{"formula": "PdPb2", "sg": "I4/mcm", "case": "(101) surface, 6.7 Å film", "xc": "DFT (PBEsol)", "surface formation energy [J/m^2]": 0.69}
{"formula": "wurtzite AlP", "case": "point defect Ge_P, 1/18 substitution", "xc": "DFT (PBE)", "remark": "doubtful: it includes the strain energy of another functional's geometry", "energy of substitution [eV]": 2.49}
{"formula": "ZnCdO₂", "case": "(110) slab, roughly 9 Å in thickness, a {100} face of the cubic parent, outermost cadmium substituted with manganese", "xc": "r2SCAN meta-GGA", "magnetic moment per atom [μB/atom]": 0.62}
{"formula": "normal spinel MgIn₂O₄", "case": "neutral point defect V_O, simulation box of 28 atoms", "xc": "HSE06 hybrid DFT", "calculated widest gap in the density of states around E_F [eV]": 1.867, "calculated gap between the highest occupied and lowest unoccupied levels [eV]": 1.867}
{"formula": "beta-MoGe₂", "case": "point defect Ga_Ge, 1/18 substitution", "xc": "MACE-MPA-0 (machine-learned potential)", "energy of substitution [eV]": 0.02}
{"formula": "hexagonal Cs₃Y₃N₂", "sg": "No. 189", "xc": "DFT (PBE)", "lattice constant a [Å]": 7.037, "c-axis lattice parameter [Å]": 7.420}
{"formula": "hexagonal CdTe", "measured": "CdTe (P63mc): band gap 1.47 eV (film, UV-Vis absorption)", "xc": "PBE+D3(BJ)", "calculated minimum direct band gap [eV]": 0.639}
{"formula": "trigonal Ga₃PAsSb", "sg": "No. 156", "case": "neutral point defect Sb_As, simulation box of 24 atoms", "xc": "DFT-LDA", "electronic DOS in a window of about ±0.4 eV centered on the Fermi energy [states/eV per atom]": 0.051}
{"formula": "rhombohedral Al₄P₃As(112̄0)", "sg": "No. 160", "case": "5.9-Å-thick slab", "xc": "HSE06+D3(BJ)", "calculated minimum direct band gap [eV]": 1.042}
{"formula": "orthorhombic OsRuB₄(110)", "sg": "No. 25", "case": "4.9-Å-thick slab", "xc": "DFT (PBEsol)", "surface formation energy [J/m^2]": 2.46}
{"formula": "cubic MgZnAl₄O₈", "sg": "No. 216", "xc": "DFT (PBEsol)", "volume per atom [Å³/atom]": 9.5}
{"formula": "monoclinic Ga₄Al₄P₃As₅", "sg": "No. 6", "case": "point defect Sn_Ga (site 4 of 4), 1/8 substitution", "xc": "DFT (PBEsol)", "calculated gap between the highest occupied and lowest unoccupied levels [eV]": 0.000}
{"formula": "NaAlGe", "sg": "P4/nmm", "case": "(100) surface, 12.4 Å film", "xc": "r2SCAN meta-GGA", "surface formation energy [J/m^2]": 0.63}
{"formula": "TiO2(B)", "sg": "C2/m", "case": "(001) surface, 12.5 Å film", "measured": "TiO2 (rutile, P42/mnm): mean surface energy 2.2 J/m² (calorimetry)", "xc": "MACE-MPA-0 (machine-learned potential)", "surface formation energy [J/m^2]": 0.35}
{"formula": "triclinic SiO₂", "sg": "No. 1", "case": "point defect B_Si (site 1 of 4), 1/8 substitution", "xc": "DFT (PBE)", "M_tot per cell [Bohr magnetons]": 1, "largest local spin magnetic moment μ_spin [Bohr magnetons]": 0.257}
{"formula": "ζ-Fe2N-type CV₂", "xc": "DFT-LDA", "electronic DOS in a window of about ±0.4 eV centered on the Fermi energy [states/eV per atom]": 0.614}
{"formula": "monoclinic TiMo₂(010)", "sg": "No. 11", "case": "8.8-Å-thick slab", "xc": "DFT (PBE)", "remark": "doubtful: it includes the strain energy of another functional's geometry", "surface formation energy [J/m^2]": 2.56}
{"formula": "chalcopyrite CuGaSe₂", "measured": "volume 21.76 Å³/atom (293 K, diffraction)", "xc": "DFT (PBEsol)", "volume per atom [Å³/atom]": 21.7}
{"formula": "ScBi3O4Se2", "sg": "Amm2", "xc": "MACE-MPA-0 (machine-learned potential)", "remark": "doubtful: the cell and its end members may not have kept one structure", "energy of mixing ΔE_mix (reference states: Bi₂O₂Se and Sc₂O₂Se, both in space group I4/mmm) [meV per atom]": 35.13}
{"formula": "Bi₃SbSeSTe₄", "case": "neutral point defect Sb_Bi (next to 1 Se and 5 Te) in a sheet, simulation box of 20 atoms", "xc": "DFT (PBEsol)", "z_max − z_min of the atomic positions [Å]": 7.414, "mean radial shift ⟨Δr⟩ of the defect's first neighbours (negative if inward) [Å]": -0.055, "maximum atomic displacement in the host lattice [Å]": 0.082}
{"formula": "β-Si₃N₄(0001)", "sg": "No. 176", "case": "4.4-Å-thick slab", "measured": "Si3N4 (phase not stated): mean surface energy 1.8 J/m² (powder, clean, not oxidised)", "xc": "AM05", "remark": "doubtful: it includes the strain energy of another functional's geometry", "surface formation energy [J/m^2]": 3.05}
{"formula": "HfTi3N4", "sg": "Pm-3m", "xc": "DFT (PBEsol)", "electronic DOS in a window of about ±0.4 eV centered on the Fermi energy [states/eV per atom]": 0.401}
{"formula": "cubic BaF₂", "measured": "a = 6.2 Å", "xc": "DFT (PBEsol)", "lattice constant a [Å]": 6.178}
{"formula": "rhombohedral HgZnC₂O₆", "sg": "No. 148", "case": "point defect Ag_Hg, 1/4 substitution", "xc": "SevenNet-0 (machine-learned potential)", "energy of substitution [eV]": 0.54}
{"formula": "tetragonal ZrSi₅N₈", "sg": "No. 82", "case": "neutral point defect Nᵢ, simulation box of 28 atoms", "xc": "HSE06@PBE", "calculated widest gap in the density of states around E_F [eV]": 1.719, "calculated gap between the highest occupied and lowest unoccupied levels [eV]": 1.442, "M_tot per cell [Bohr magnetons]": 1, "largest local spin magnetic moment μ_spin [Bohr magnetons]": 0.151}
{"formula": "trigonal InGa₂Al₃N₆", "sg": "No. 156", "case": "point defect Cd_Ga (site 2 of 2), 1/6 substitution", "xc": "DFT (PBE)", "remark": "doubtful", "energy of substitution [eV]": 3.52}
{"formula": "monoclinic NaLiTi₂O₄(010)", "sg": "No. 12", "case": "4.4-Å-thick slab", "xc": "DFT-LDA", "electronic DOS in a window of about ±0.2 eV centered on the Fermi energy [states/eV per atom]": 0.159}
{"formula": "tetragonal Ba₂CuHgS₄", "sg": "No. 123", "case": "neutral point defect V_Hg, simulation box of 32 atoms", "xc": "r2SCAN meta-GGA", "mean radial shift ⟨Δr⟩ of the defect's first neighbours (negative if inward) [Å]": 0.326, "maximum atomic displacement in the host lattice [Å]": 0.611}
{"formula": "rutile-type RuO₂", "case": "point defect F_O, 1/16 substitution", "xc": "r2SCAN meta-GGA", "electronic DOS in a window of about ±0.4 eV centered on the Fermi energy [states/eV per atom]": 0.547}
{"formula": "Ti2NbAl9", "sg": "C2/m", "case": "Mn substituting for Ti, 1 in 6", "xc": "DFT (PBEsol)", "electronic DOS in a window of about ±0.4 eV centered on the Fermi energy [states/eV per atom]": 0.358, "spin polarization ratio near the Fermi energy [%]": 3.47, "M_tot per cell [Bohr magnetons]": 1.92, "largest local spin magnetic moment μ_spin [Bohr magnetons]": 2.074}
{"formula": "anatase-type ZrO₂(110)", "case": "7.1-Å-thick slab", "measured": "bulk ZrO2 (P21/c): band gap 5.5 eV", "xc": "HSE06 hybrid DFT", "calculated energy gap [eV]": 4.79}
{"formula": "HgZnS2", "sg": "R3m", "xc": "r2SCAN meta-GGA", "volume per atom [Å³/atom]": 22.7}